Crystal & Symmetry & System & Functional & Remark & Result & expt. \\
\hline
Al$_2$CO & R$\bar{3}$m, #166 & - & LDA & - & direction-averaged hole mass m$_h$ (harmonic mean) 0.650 m0 & - \\
Sc4BiSb3S4 & I4mm & - & r2SCAN & - & calculated density 5.293 g/cm³; mean nearest-neighbour (NN) spacing 2.699 angstrom; a-axis lattice constant 5.271 angstrom; c-axis length 19.93 angstrom; average distance from the S site to its 5 nearest neighbors 2.625 angstrom & - \\
Rb$_3$KO$_2$ & P$\bar{4}$m2, #115 & - & PET-OMat-S (machine-learned potential) & - & B$_0$ 26 GPa & - \\
HfPtPdZn & I$\bar{4}$m2, #119 & - & r2SCAN & - & phonon contribution to the basal-plane electrical resistivity at room temperature 29.33 μΩ·cm; phonon-limited resistivity along the c axis at room temperature 160.7 μΩ·cm; electron-phonon interaction constant lambda 0.172; electronic MFP λ$_e$ (T = 300 K) 13.08 nm & - \\
TiNi2Ge & P63/mmc & - & MACE-MPA-0 (machine-learned potential) & - & heat of formation -0.55 eV/atom & - \\
GaAs & Cmc2$_1$, #36 & - & optPBE-vdW & - & cell volume per atom 24.1 Å^3/atom & GaAs (F-43m): volume 22.59 Å³/atom (diffraction) \\
Mn$_2$FeSi & F$\bar{4}$3m, #216 & fixed Mn$_2$FeGe cell & r2SCAN+rVV10 & - & magnetization M 2.02 μB/atom & - \\
Zn$_6$SeTe$_5$ & R3, #146 & - & PBEsol & without LO-TO splitting & ω$_{max}$(Γ) 198 cm⁻¹ & - \\
ZrTi$_2$S$_5$Se & P3m1, #156 & - & HSE06+D3(BJ) & - & heat of formation -1.61 eV/atom & - \\
TiRh$_3$In$_2$ & P4/mmm, #123 & - & MACE-MPA-0 (machine-learned potential) & without LO-TO splitting & ω$_{max}$(Γ) 200 cm⁻¹ & - \\
RbMg$_4$P$_2$As & P4/mmm, #123 & - & r2SCAN & - & electron band mass 0.38 m0 & - \\
B1 AlN & - & - & LDA & - & calculated bandgap energy 4.60 eV & AlN (adamantine, P63mc): band gap 6.2 eV (300 K) \\